DFT results

DFT-LDA gives La3Mn3Al2C2 (lanthanum manganese aluminum carbide) [P-4m2, tetragonal] (pressurized to 4 GPa) a magnetic moment of 0.6 μB/atom.
optB88-vdW predicts that B2 MnZn [Pm-3m] (+1.6% biaxial strain in the (001) plane, other dimensions held) has a magnetic moment of 0.0 μB/atom.
r2SCAN+rVV10 predicts that CoAgAl2 [P4/mmm] has a magnetic moment of 0.2 μB/atom.
PBE+U predicts that the Sr-Gd-Bi compound SrGdBi3 [Pnna, orthorhombic] has a magnetic moment of 0.0 μB/atom.
DFT (PBE) gives Y2Ni3Ga9 [Cmcm] a magnetic moment of 0.0 μB/atom.
DFT (PBE) gives Cd3CuSn2O8 [Pm] a magnetic moment of 0.1 μB/atom.
rVV10 predicts that MgNiS2 (magnesium nickel sulfide) [Fd-3m, cubic] (fixed MnNiS2 cell) (remark: doubtful) has a magnetic moment of 0.3 μB/atom.
HSEsol predicts that MgCdCu2O4 (magnesium cadmium copper oxide) [Pm, monoclinic] (ordered, space group Pm, 46% unlike pairs) has a magnetic moment of 0.2 μB/atom.
DFT (PBE) gives MnCo6Pt [P4/mmm] (remark: doubtful) a magnetic moment of 0.7 μB/atom.
PBE+U predicts that CsFeAlF6 (cesium iron aluminum fluoride) [Imma, orthorhombic] has a magnetic moment of 0.0 μB/atom.
DFT-LDA gives GdRu2Si2 (gadolinium ruthenium silicide) [I4/mmm, tetragonal] a magnetic moment of 1.4 μB/atom. Experiment gives it a saturation moment per atom of 1.4 μB (ThCr2Si2-type tetragonal, forced ferromagnetic, single crystal, 5 K, magnetization).
DFT (PBE) predicts that the Co-Ni-Cu compound Co10NiCu [P3m1, trigonal] (under biaxial strain of +1.6% in the (0001) plane) (remark: doubtful) has a magnetic moment of 1.5 μB/atom.
HSEsol predicts that MnNiTi2O6 (manganese nickel titanium oxide) [R3, rhombohedral] (+3.38% shear, axes [11-20] and [0001]) has a magnetic moment of 0.3 μB/atom.
optB88-vdW predicts that ReS2Se2W [P-6m2, hexagonal] (pressurized to 6 GPa) has a magnetic moment of 0.1 μB/atom.
DFT (PBE) gives BLuMn2Si [Cmcm, orthorhombic] a magnetic moment of 0.4 μB/atom.
DFT (PBEsol) predicts that LaCrGe3 (lanthanum chromium germanide) [P63/mmc, hexagonal] has a magnetic moment of 0.2 μB/atom. In the lab, it shows a saturation moment per atom of 0.25 μB (hexagonal).
DFT (PBE) gives ZnMn2Te4 (zinc manganese telluride) [Fd-3m, cubic] (under biaxial strain of -1.5% in the (111) plane) a magnetic moment of 1.1 μB/atom.
PBE+U gives GdIr4B4 [P42/n] a magnetic moment of 0.8 μB/atom.
DFT (PBE) predicts that CdCoO3 [P4/mmm] (at 6 GPa) has a magnetic moment of 0.5 μB/atom.
WC gives H2MnFeO4 [Pmc21] (at 2 GPa) a magnetic moment of 0.1 μB/atom.
DFT (PBEsol) predicts that LaVO3 (lanthanum vanadium oxide) [R-3c, rhombohedral] has a magnetic moment of 0.4 μB/atom.
DFT (PBEsol) predicts that Eu2SeTe [R-3m, rhombohedral] has a magnetic moment of 3.5 μB/atom.
DFT (PBE) predicts that B6Ni20Sn3 [Fm-3m, cubic] has a magnetic moment of 0.0 μB/atom.
PW91 gives TiNb3Co4 [P4/mmm] (-1% biaxial strain in the (001) plane) a magnetic moment of 0.8 μB/atom.
r2SCAN meta-GGA gives RbMn4VO7 (rubidium manganese vanadium oxide) [Cmc21, orthorhombic] a magnetic moment of 0.0 μB/atom.
r2SCAN meta-GGA gives F2O2TlV [P21, monoclinic] a magnetic moment of 0.0 μB/atom.
revTPSS predicts that Hf2ZrVO8 (hafnium zirconium vanadium oxide) [Pmm2, orthorhombic] (fixed Hf2ZrNbO8 cell) has a magnetic moment of 0.1 μB/atom.
r2SCAN meta-GGA predicts that MoFe2B4 [Immm] (-0.5% uniaxial strain along [010]) has a magnetic moment of 0.3 μB/atom.
PW91 gives a 2D slab of Hf2VSe6 (hafnium vanadium selenide) (biaxially strained in plane by +1%) a magnetic moment of 0.1 μB/atom.
DFT (PBEsol) predicts that Ba2VNbO6 (barium vanadium niobium oxide) [P4/mmm, tetragonal] (-1.5% uniaxial deformation along [001]) has a magnetic moment of 0.2 μB/atom.
r2SCAN meta-GGA predicts that Sr2ZrMnO6 (strontium zirconium manganese oxide) [Fm-3m, cubic] has a magnetic moment of 0.0 μB/atom.
DFT (PBE) predicts that Fe2O14P4Sr [P-1, triclinic] (ferromagnetic (001) planes stacked antiferromagnetically) has a magnetic moment of 0.0 μB/atom.